Computed values

B2 NiAl, uniaxial [001] strain of -0.8%; PBE (remark: without LO-TO splitting); highest optical phonon frequency at Γ: 291 1/cm
CsAuSe (space group Cmcm), +2.4% uniaxial strain along [100]; PBE; one-third of the trace of the high-frequency dielectric tensor: 4.245; mean long-wavelength refractive index: 2.060
MnFePdNi5 (space group P4/mmm), +1.6% biaxial strain in the (100) plane, other dimensions held; PBEsol (remark: doubtful); strain energy: 7.839 meV per atom
SnSi2CGe2 (space group Imm2); vdW-DF-cx; density of states N(E) averaged over approximately E_F ± 0.2 eV: 0.240 states/eV per atom
In2NP (space group P-6m2); rVV10; computed band-gap energy: 0.00 eV
L11 CoPt, at 12 GPa; PBE; N(E_F): 0.973 states/eV per atom; mean carrier speed at the Fermi energy: 4.380 10⁵ m/s; spin polarization ratio near the Fermi energy: -61.73 %; largest atomic spin magnetic moment: 1.859 μ_B; vs measured: CoPt (P4/mmm): ordered moment 1.7 μB (for Co, on a powder)
InGaSnO5 (space group P2/m), -3% biaxial strain in the (001) plane; PET-MAD-S 1.6 (machine-learned potential); strain energy: 19.61 meV per atom; average in-plane normal stress (+ tensile, − compressive): -8.050 GPa
BaSrZr2O6 (space group Pmm2), +1.2% uniaxial strain along [001]; MACE-MPA-0 (machine-learned potential); average volume per atom: 15.2 A^3/atom
Sc2AlN3 (space group I4/mmm), -1.2% biaxial strain in the (110) plane; PBE; lattice parameter a: 3.119 Å; lattice constant c: 12.91 Å; theoretical density: 4.203 g cm⁻³; average nearest-neighbor distance: 2.082 Å; shortest Al nearest-neighbour distance: 2.059 Å; distance from aluminum to the furthest atom in its first coordination sphere: 2.227 Å
V2MnFe (space group P4/mmm); LDA; magnetic moment per atom: 0.10 μB per atom
Zn2SSe (space group P-4m2); PBE0@PBE; computed band-gap energy: 3.49 eV
ScCoTe (space group P-43m); PBE (remark: doubtful: it includes the strain energy of another functional's geometry); formation energy per atom: -0.28 eV per atom
CuPt-ordered GaAlAs2 (space group R3m), +1.5% uniaxial strain along [0001]; PET-OMat-S+D3(BJ) (machine-learned potential); strain energy: 1.944 meV per atom; axial stress under uniaxial loading (tensile positive): 1.848 GPa
Ge3SSeTe (space group P3m1); r²SCAN; average volume per atom: 24.1 A^3/atom
clinopyroxene CaCoSi2O6, without spin polarization; HSEsol (remark: doubtful); computed band-gap energy: 0.00 eV
hcp Al, initial structure: hcp; PBE; speed of sound (shear waves, polycrystal): 2.863 km s⁻¹; elastic-constant Debye temperature T_D: 377.3 K; vs measured: Al (phase not stated): transverse speed of sound 3040 m/s, or 3.04 km/s (polycrystal, 293 K, isotropic, unbounded solid), Debye temperature 418 K (1 to 20 K, calorimetric)
VMnN (space group I-4m2); MACE-MPA-0 (machine-learned potential) (remark: without LO-TO splitting); highest optical phonon frequency at Γ: 533 1/cm
SnPbSSe (space group R3m); r²SCAN (remark: doubtful); lattice constant c: 20.98 Å
CoAuCu2Sn4 (space group P3m1), uniaxial [11-20] strain of -1%; PBEsol; average volume per atom: 18.6 A^3/atom
MgCoO2 (space group Ama2); MACE-MPA-0 (machine-learned potential); average volume per atom: 12.7 A^3/atom
TaMoS4, free-standing 2D crystal, lattice fixed to that of TaMoSe4; rev-vdW-DF2; density of states N(E) averaged over approximately E_F ± 0.2 eV: 0.399 states/eV per atom
Mn6IrNi (space group P4/mmm); LDA; density of states N(E) averaged over approximately E_F ± 0.2 eV: 1.297 states/eV per atom; largest atomic spin magnetic moment: 0.004 μ_B
In5P3As2 (space group Cm); PET-OMat-S (machine-learned potential); average volume per atom: 27.7 A^3/atom
LuSbPNF2 (space group Pm), +2.4% isotropic strain within the (010) plane; PBE; lattice parameter a: 7.251 Å; cell parameter along the b axis: 3.730 Å; lattice constant c: 8.510 Å; theoretical density: 5.530 g cm⁻³; average nearest-neighbor distance: 2.167 Å; shortest Lu nearest-neighbour distance: 2.018 Å
HfC (space group R3m), (11-20) biaxial strain, ε_∥ = +2.4%, ε_⊥ = 0; PBEsol; computed band-gap energy: 0.52 eV
AgO (space group P42/mmc); PBEsol (remark: without LO-TO splitting); highest optical phonon frequency at Γ: 474 1/cm
Zn3Se2Te (space group P63mc); PET-OMAD-S+D3(BJ) (machine-learned potential); formation energy per atom: -0.48 eV per atom
Ti2GeO6 (space group C222), uniaxial [100] strain of +1.2%; rigid-ion Morse (force field); average volume per atom: 18.5 A^3/atom
MnFe3 (space group P4/mmm); r²SCAN; density of states N(E) averaged over approximately E_F ± 0.2 eV: 0.595 states/eV per atom; mean carrier speed at the Fermi energy: 3.285 10⁵ m/s; spin polarization ratio near the Fermi energy: 26.56 %; largest atomic spin magnetic moment: 2.544 μ_B
Mo3S4Te2, free-standing 2D crystal, uniaxially strained by -0.8% along a shortest lattice vector; PBE; computed E_g (direct): 1.635 eV
Ga5Te3S2 (space group I4/mmm), at 4 GPa; PBE+D3(BJ); volume change: -6.303 %
Ni2GeSi (space group Pm); LAK; density of states N(E) averaged over approximately E_F ± 0.4 eV: 0.306 states/eV per atom